Q: What does DFT-r2SCAN give for LiMnO2 (P-1) (-1.5% biaxial strain in the (001) plane)?
A: The maximum atom-resolved spin moment is 3.573 μB.
Measurements on unstrained LiMnO2 (Pmmn) find an ordered moment of 3.69 μB (for Mn, 11 K, neutron powder diffraction).

Task: estimate the HSEsol result for CrSe2 (P-3m1) (+3% uniaxial strain along [11-20]).
Answer: maximum atom-resolved spin moment 2.939 μB

Task: estimate the PBE+U result for Ca2TiMnO6 (Fm-3m) (remark: not the ground state).
Answer: maximum atom-resolved spin moment 2.725 μB

Q: What does DFT-PBE give for Fe2TlP (Pnma)?
A: The maximum atom-resolved spin moment is 2.110 μB.